Compound  Symmetry  Case  Theory  Remark  Result  experimental value
triclinic In₂B₂As₃Sb  P1  -  LDA+SOC  -  mean density of states in a window of roughly ±0.4 eV centred on EF 0.180 states/eV per atom  -
tetragonal MgSc₄Ag₅  P4/mmm  neutral point defect V_Ag (site 3 of 3), 40-site supercell  r2SCAN  -  mean density of states in a window of roughly ±0.4 eV centred on EF 0.776 states/eV per atom  -
orthorhombic Nb₆WIr  Amm2  point defect Ti_Nb (site 1 of 4), sublattice concentration 1/24  HSE06  -  mean density of states in a window of roughly ±0.4 eV centred on EF 0.597 states/eV per atom  -
trigonal Ti₅V₃Al₂N₆  P3m1  point defect Bi_Ti (site 2 of 5), 20% Bi doping  HSE06  -  mean density of states in a window of roughly ±0.4 eV centred on EF 0.257 states/eV per atom  -
TaWC  P-3m1  neutral C vacancy (next to 6 Ta), 48-atom cell  HSE12s  -  mean density of states in a window of roughly ±0.4 eV centred on EF 0.347 states/eV per atom  -
MnFeCoPd8  Cm  -  MVS  -  mean density of states in a window of roughly ±0.4 eV centred on EF 0.693 states/eV per atom; DOS spin polarization near EF -49.94 %; maximum spin magnetic moment on a single atom 4.118 Bohr magnetons  -
In2BiSb3  P-6m2  -  r²SCAN+rVV10  -  mean density of states in a window of roughly ±0.4 eV centred on EF 0.499 states/eV per atom  -
trigonal Y₆RhTe₂  P31m  point defect Cl_Te, sublattice concentration 1/6  TM  doubtful: the cells may differ in a second way, such as a distortion that only some of them made, so their differences needn't come from the stated change  mean density of states in a window of roughly ±0.4 eV centred on EF 0.976 states/eV per atom  -
tetragonal K₂TiFeO₆  P4mm  neutral point defect V_O (next to 1 Fe), 40-site supercell  PBEsol  -  mean density of states in a window of roughly ±0.4 eV centred on EF 0.283 states/eV per atom; DOS spin polarization near EF 14.97 %; total spin moment per cell 12.36 Bohr magnetons; maximum spin magnetic moment on a single atom 2.961 Bohr magnetons  -
trigonal Nb₃WSi₂C₆  P3m1  -  HSE06  -  mean density of states in a window of roughly ±0.4 eV centred on EF 0.306 states/eV per atom  -
hexagonal Mg₆CuGa₂  P6̄2m  neutral point defect V_Mg (13-fold site), 27-site supercell  vdW-DF2  -  mean density of states in a window of roughly ±0.4 eV centred on EF 0.369 states/eV per atom  -
cubic ZnIn₂  Fm3̄m  -  HSE06  doubtful  mean density of states in a window of roughly ±0.4 eV centred on EF 0.269 states/eV per atom  -
tetragonal Sr₂Ni₄SnAs₃  P4̄m2  point defect Bi_Sn, sublattice concentration 1/4  r²SCAN-L  -  mean density of states in a window of roughly ±0.4 eV centred on EF 0.643 states/eV per atom  -
orthorhombic CaW₂B₆  Immm  point defect C_B (8-fold site), sublattice concentration 1/18  HSE06  -  mean density of states in a window of roughly ±0.4 eV centred on EF 0.183 states/eV per atom  -
triclinic Sc₅Ir₃  P1̄  -  r²SCAN+SOC  -  mean density of states in a window of roughly ±0.4 eV centred on EF 0.650 states/eV per atom  -
ZrCuGe  P4/nmm  Pt substituting for Cu, 1 in 8  LDA  -  mean density of states in a window of roughly ±0.4 eV centred on EF 0.408 states/eV per atom  -
rhombohedral BiInNi₂O₆  R3  neutral point defect V_Ni (site 1 of 2), 40-site supercell  PBEsol  -  mean density of states in a window of roughly ±0.4 eV centred on EF 0.405 states/eV per atom  -
orthorhombic La₂Ir₅B₄  Fmmm  -  HSEsol  -  mean density of states in a window of roughly ±0.4 eV centred on EF 0.210 states/eV per atom  -
trigonal Cu₂Al₃  P3̄m1  point defect Zr_Al (6-fold site), sublattice concentration 1/27  r2SCAN  -  mean density of states in a window of roughly ±0.4 eV centred on EF 0.296 states/eV per atom  -
cubic Fe₂Al₃Si  Fd3̄m  -  MS-B86bl  -  mean density of states in a window of roughly ±0.4 eV centred on EF 0.533 states/eV per atom  -
trigonal BaSr₂Al₂SnO₉  P3̄m1  -  MS-B86bl  -  mean density of states in a window of roughly ±0.4 eV centred on EF 0.650 states/eV per atom; Sr₃Al₂SnO₉–Ba₃Al₂SnO₉ mixing energy (P3̄m1 endmembers as reference) 6.583 meV/atom  -
Pb2TiNbO6  P4/mmm  -  r2SCAN  -  mean density of states in a window of roughly ±0.4 eV centred on EF 0.261 states/eV per atom  -
orthorhombic Fe₂Ni  Pnma  -  r2SCAN  -  mean density of states in a window of roughly ±0.4 eV centred on EF 0.725 states/eV per atom; DOS spin polarization near EF -63.32 %; maximum spin magnetic moment on a single atom 2.871 Bohr magnetons  -
trigonal Nb₂C  P3̄m1  point defect Ag_Nb, sublattice concentration 1/18  PBEsol  -  mean density of states in a window of roughly ±0.4 eV centred on EF 0.471 states/eV per atom  -
trigonal Ru₉Ir₇  P3m1  point defect Au_Ru (site 8 of 9), 3.7% Au doping  r2SCAN  -  mean density of states in a window of roughly ±0.4 eV centred on EF 0.917 states/eV per atom  -
V6MnRu  Amm2  -  HSE03  -  mean density of states in a window of roughly ±0.4 eV centred on EF 0.740 states/eV per atom  -
1T-TaS2  P-3m1  I substituting for S, 12.5% I  HSEsol+SOC  -  mean density of states in a window of roughly ±0.4 eV centred on EF 0.343 states/eV per atom  -
UPtAl  P-62m  -  PBEsol+SOC  -  mean density of states in a window of roughly ±0.4 eV centred on EF 1.715 states/eV per atom; maximum spin magnetic moment on a single atom 1.520 Bohr magnetons; largest orbital moment magnitude on any atom 1.854 Bohr magnetons  ordered moment 1.18 μB (for U, 2 K, polarised neutron diffraction in 9.6 T)
monoclinic Sr₃Au₉Ag₂  C2/m  point defect Ni_Au (8-fold site), sublattice concentration 1/18  r2SCAN  -  mean density of states in a window of roughly ±0.4 eV centred on EF 0.317 states/eV per atom  -
cubic Ni₇Sn  Fm3̄m  point defect Co_Ni (next to 12 Ni), sublattice concentration 1/28  r2SCAN  -  mean density of states in a window of roughly ±0.4 eV centred on EF 0.964 states/eV per atom; DOS spin polarization near EF -62.72 %; total spin moment per cell 16.04 Bohr magnetons; maximum spin magnetic moment on a single atom 2.205 Bohr magnetons  -
rhombohedral Sc₄S  R3̄m  -  LDA  -  mean density of states in a window of roughly ±0.4 eV centred on EF 1.403 states/eV per atom  -
LaZr4Se8  R-3m  Br substituting for Se (3-fold site), 1 in 16  PBEsol  -  mean density of states in a window of roughly ±0.4 eV centred on EF 0.450 states/eV per atom  -